First-principles data

PET-OMat-S (machine-learned potential) predicts that Zn3Si2GeC3S3 (P31m, No. 157) has a mean atomic volume of 14.7 A^3/atom.
DFT (PBEsol) gives HfSb3 (Cmcm, No. 63) a mean atomic volume of 23.9 A^3/atom.
DFT (PBEsol) predicts that SrZn2P2 (I4/mmm, No. 139) has a mean atomic volume of 19.3 A^3/atom.
r2SCAN meta-GGA gives BaCu2AgIn (I4mm) a mean atomic volume of 23.1 A^3/atom.
PET-OMat-S (machine-learned potential) gives LaAg3Sb2 (P-3m1, No. 164) a mean atomic volume of 24.0 A^3/atom.
HSE06 hybrid DFT gives Nb4MoNi (P4/mmm, No. 123) a mean atomic volume of 16.2 A^3/atom.
r²SCAN+rVV10 gives NbCoP (Pnma, No. 62) a mean atomic volume of 12.5 A^3/atom.
PET-MAD-S 1.6+D3(BJ) (machine-learned potential) gives Y2In2SeS5 (Cm) a mean atomic volume of 26.1 A^3/atom.
PET-OMat-S (machine-learned potential) gives ZrTiCoGe (Pmc21, No. 26) a mean atomic volume of 16.4 A^3/atom.
r2SCAN meta-GGA gives LaPd2Ga (P63/mmc, No. 194) a mean atomic volume of 20.6 A^3/atom.
r2SCAN meta-GGA predicts that MnFe2PtCo2 (P2/m, No. 10) has a mean atomic volume of 12.7 A^3/atom.
r2SCAN meta-GGA gives TaAg3Pt (Cm) a mean atomic volume of 16.7 A^3/atom.
PET-OMat-S (machine-learned potential) predicts that WCr3Al2C2 (P3m1, No. 156) has a mean atomic volume of 11.8 A^3/atom.
MACE-MPA-0 (machine-learned potential) predicts that antifluorite potassium oxide (Fm-3m, No. 225) has a mean atomic volume of 23.0 A^3/atom. As measured, K2O (Fm-3m) has a volume of 22.22 Å³/atom (diffraction).
r²SCAN+rVV10 predicts that Pb3Sn2S4Se (I4mm, No. 107) has a mean atomic volume of 26.1 A^3/atom.
DFT (PBEsol) predicts that Hf4TaMo3Ge4 (Pm, No. 6) has a mean atomic volume of 17.0 A^3/atom.
PET-OMat-S (machine-learned potential) predicts that Ti3PdNi2 (P4/mmm) has a mean atomic volume of 14.3 A^3/atom.
PET-MAD-S 1.6 (machine-learned potential) gives BaN3Cl (P21/m, No. 11) a mean atomic volume of 19.4 A^3/atom.
HSE06 hybrid DFT predicts that La4PtNiPd2 (Pmm2, No. 25) has a mean atomic volume of 25.0 A^3/atom.
HSE06 hybrid DFT predicts that BaCuAs (I41md, No. 109) has a mean atomic volume of 25.1 A^3/atom.
SevenNet-0 (machine-learned potential) gives Y2RhSn (P21/m, No. 11) (remark: doubtful: it relaxed to a cell whose proportions differ from the given one's by over 8%) a mean atomic volume of 25.3 A^3/atom.
DFT (PBEsol) predicts that WInO4 (P-3m1, No. 164) has a mean atomic volume of 18.0 A^3/atom.
MACE-MPA-0 (machine-learned potential) gives MgCd2Hg2Te5 (Imm2) a mean atomic volume of 36.5 A^3/atom.
DFT (PBEsol) gives V6Ga2CN (C2/m, No. 12) a mean atomic volume of 11.7 A^3/atom.
DFT (PBEsol) predicts that Mg3CdHgSeTe4 (P1) has a mean atomic volume of 32.2 A^3/atom.
HSE06+D3 gives ZrTeSe4 (P2/m) a mean atomic volume of 27.2 A^3/atom.
HSE06 hybrid DFT gives Ag2HgSiSTe3 (Cm, No. 8) a mean atomic volume of 29.8 A^3/atom.
EAM (force field) gives WPd4Au (Pmmm, No. 47) a mean atomic volume of 15.8 A^3/atom.
DFT (PBEsol) gives CaZn4Al2 (I4/mmm, No. 139) a mean atomic volume of 16.9 A^3/atom.
SevenNet-0 (machine-learned potential) gives ordered Hg0.5Zn0.5S0.75Se0.25 (Cm, No. 8) a mean atomic volume of 24.4 A^3/atom.
DFT (PBEsol) gives LiMn3Pt4Sn4 (P-43m, No. 215) a mean atomic volume of 19.2 A^3/atom.
r2SCAN meta-GGA gives ZrTa2MoSiGe (C2, No. 5) a mean atomic volume of 16.7 A^3/atom.